DFT results

SevenNet-0 (machine-learned potential) gives SiWO4 (space group Cmmm) a volume of 9.9 Å³/atom. PBEsol gives a 2D sheet of Ti2Cl3Br3 (+0.5% in-plane biaxial strain) a largest spin moment on one atom of 0.730 μB, an energy relative to the unstrained cell of -0.111 meV/atom and a mean in-plane stress, positive in tension of 0.195 N/m. PBE gives Li2FBr (space group Pmmn) a density of 3.149 g/cm³, a mean distance to the nearest neighbour of 2.233 Å, a lattice constant a of 3.331 Å, a lattice constant b of 5.157 Å, a lattice constant c of 6.925 Å and a mean distance from the Li site to its 7 nearest neighbours of 2.507 Å. PBE predicts that ZrMn6Sn6 (space group P6/mmm) has a volume of 17.4 Å³/atom. r²SCAN gives CsGeBrI2 (space group Cm) (remark: doubtful: it includes the strain energy of another functional's geometry) a formation energy of -1.16 eV/atom. r²SCAN+D3(BJ) gives WMo2ReS8 (space group Cm) (-3% [010] uniaxial strain) a calculated band gap of 0.00 eV. SevenNet-l3i5 (machine-learned potential) predicts that Ni8SiGe3 (space group P-6m2) has a formation energy of -0.36 eV/atom. PBE gives tau-V2Co21B6 a volume of 9.7 Å³/atom. PET-MAD-S 1.6 (machine-learned potential) predicts that L21 LuCu2In (at a pressure of 10 GPa) (remark: without LO-TO splitting) has a highest zone-center phonon of 192 cm-1. PBE gives B31 NiSi (+3% (001) biaxial strain) a volume of 12.6 Å³/atom. When unstrained NiSi (Pnma) is measured, the volume is 12.09 Å³/atom (diffraction). PBE predicts that CaFeCoP2 (space group I-4m2) has a calculated band gap of 0.00 eV. PBEsol gives Sr3NbTi2O9 (space group P4/mmm) a volume of 12.2 Å³/atom.